DFT results

r2SCAN+U predicts that F6 Mo1 Rb2 (I4/mmm, tetragonal) has a volume of 18.1 Å³ per atom.
r2SCAN gives Ac1 Ag1 As2 (P4/nmm, tetragonal) a volume of 24.4 Å³ per atom.
PBE predicts that As1 Rb1 (P2<sub>1</sub>2<sub>1</sub>2<sub>1</sub>, orthorhombic) has a volume of 36.5 Å³ per atom. When it is measured, the volume is 34.27 Å³/atom (diffraction).
PBE gives Al2 La1 Pd5 (I4/mmm, tetragonal) a volume of 16.9 Å³ per atom.
PBE gives Hf4 Ir7 Si6 (Im-3m, cubic) (non-spin-polarized) a volume of 15.5 Å³ per atom.
r2SCAN+rVV10 predicts that Nb2NS (P63/mmc) has a volume of 13.6 Å³ per atom.
r2SCAN+rVV10 predicts that Tl3PS4 (Cmcm) (no spin) has a volume of 26.1 Å³ per atom. In the lab, Tl3PS4 (Pnma) shows a volume of 26.53 Å³/atom (diffraction).
PBEsol gives SrNb3O6 (R32) a volume of 13.8 Å³ per atom.
r2SCAN predicts that Mn3 Ni2 O8 (C2/m, monoclinic) has a volume of 9.8 Å³ per atom.
r2SCAN predicts that RbCdHfF7 (Cmcm) has a volume of 16.0 Å³ per atom.
r2SCAN gives Al1 O4 P1 (P2/c, monoclinic) a volume of 7.9 Å³ per atom. When Al1 O4 P1 (P3121) is measured, the volume is 12.89 Å³/atom (diffraction).
r2SCAN+U gives Ca3 Co1 O5 (P4/ncc, tetragonal) a volume of 13.6 Å³ per atom.